First-principles data

At the PET-OMAD-S (machine-learned potential) level, orthorhombic CuSeS (Pmn21, No. 31) shows a formation energy of -0.14 eV/atom.

According to DFT-PBEsol, a Zn substitutional on Co in cubic AlCuCo (F-43m, No. 216) (1 of 8 replaced) (remark: doubtful) has a spin polarisation near the Fermi level of -29.57 %, a net spin moment of the cell of 2.984 μB and a largest spin moment on one atom of 0.508 μB.

At the PET-MAD-S 1.6 (machine-learned potential) level, a neutral Sn interstitial in orthorhombic SnSi3Ge4 (Amm2, No. 38) (32 atoms per supercell, pure elements as reference) shows a formation energy of 4.13 eV.

As measured, Y2O3 (cubic, Ia-3) has a mean surface energy of 1.66 J/m² (surface enthalpy). At the r²SCAN+D3(BJ)-ATM level, the (11-20) surface of A-type Y2O3 (P-3m1) (11.0 Å film) shows a surface energy of 1.77 J/m2.

According to DFT-r2SCAN, hexagonal Pt2Si3 (P63/mmc, No. 194) has a density of states within about 0.4 eV of the Fermi level of 0.247 states/eV per atom.

According to DFT-PBE, an orthorhombic SnGeO4(010) slab (Cmmm, No. 65) (6.6-Å-thick slab) has an electron affinity of 6.61 eV.

At the DFT-PBEsol level, a neutral S-on-Al antisite in Al2CS (R-3m) (28-atom cell) shows a density of states within about 0.4 eV of the Fermi level of 0.094 states/eV per atom.

According to HSE06@PBE, a monoclinic BaSeS(010) slab (Cc, No. 9) (9.6-Å-thick slab) has an electron affinity of 2.64 eV.

Experiment gives AlN (P63mc) an ionisation energy of 9.5 eV (air-exposed epitaxial film, unchanged after sputter and anneal, synchrotron ARUPS). According to DFT-PBE, a 3C-aluminum nitride(110) slab (7.8-Å-thick slab) has an ionization energy of 5.46 eV.

According to HSE06@PBE, a sheet of monoclinic LuYCl6 (C2, No. 5) (layer count 1) has a calculated smallest direct gap of 6.692 eV.

As measured, Ni3Sn2S2 (R-3m) has a volume of 16.19 Å³/atom (diffraction). According to DFT-PBEsol, shandite-type Ni3Sn2S2 (R-3m) has a volume of 15.8 Å³/atom.

At the DFT-PBEsol level, the (100) face of tetragonal lithium thiophosphate (Li3PS4) (I-42m, No. 121) (11.1-Å-thick slab) shows an electron affinity of 3.48 eV.

At the DFT-r2SCAN level, the neutral B interstitial in trigonal palladium ditelluride (PdTe2) (P-3m1, No. 164) (27-atom supercell) shows a density of states within about 0.4 eV of the Fermi level of 0.480 states/eV per atom.

According to PBEsol+D3(BJ), a Si substitutional on N (site 4 of 8) in monoclinic Al7GaN8 (Cm, No. 8) (6.25% Si doping) (remark: doubtful) has a calculated widest gap near the Fermi level of 0.759 eV.

According to DFT-r2SCAN, orthorhombic niobium pentoxide (Nb2O5) (Pbam, No. 55) (remark: doubtful) has a mean distance to the nearest neighbour of 1.848 Å, a lattice constant a of 5.505 Å and a lattice constant b of 12.30 Å.

At the AM05 level, an orthorhombic SnNiCu2(001) slab (Cmcm, No. 63) (4.3-Å-thick slab) shows a work function of 4.33 eV.

According to SevenNet-0+D3(BJ) (machine-learned potential), tetragonal SnPbSrBa5O2 (P4/mmm, No. 123) has an elastic Debye temperature of 182.7 K.

According to DFT (LDA), orthorhombic SnHf2GeO8 (Immm, No. 71) has a bulk modulus of 231 GPa.

According to r²SCAN+rVV10, a Sn substitutional on Sb in cubic sodium orthoantimonate (Na3SbO4) (P-43n, No. 218) (1 of 4 replaced) has a net spin moment of the cell of 1 μB and a largest spin moment on one atom of 0.178 μB.

According to DFT (LDA), tetragonal Y2AsPO8 (I-4m2, No. 119) has a highest zone-centre vibration of the computed cell of 1038 cm⁻¹ and an energy of mixing from YAsO4 and YPO4 in the I41/amd structure of 6.776 meV/atom.

At the DFT-PBEsol level, the (010) surface of MgCdHgTe3 (Imm2) (4.6 Å film) shows an electron affinity of 3.75 eV.

At the DFT (LDA) level, the (110) surface of FeCoB (Fmmm) (5.3 Å film) shows a net magnetic moment of 1.01 μB/atom.

According to SCAN, a (11-20) film of lanthanum lutetium oxide (LaLuO3) (thickness ≈ 8 Å, indices referred to the ordered cell, Y substituted for the outermost La) has a calculated band gap of 3.13 eV.

At the DFT-PBEsol level, GaAlNP (P3m1) (under +2% of biaxial strain in the (0001) plane (on the ordered crystal's own axes)) shows a lattice constant a of 3.526 Å and a lattice constant c of 5.745 Å.